Tm2O2Se (P-3m1): calculated and measured properties

Lattice constant a. In the lab it is 3.774 Å (single crystal, 100 K, single-crystal X-ray diffraction). Calculations give 3.736 Å with DFT (PBEsol).

Lattice constant c. Measurements give 6.709 Å (single crystal, 100 K, single-crystal X-ray diffraction). Calculations give 6.783 Å with DFT (PBEsol).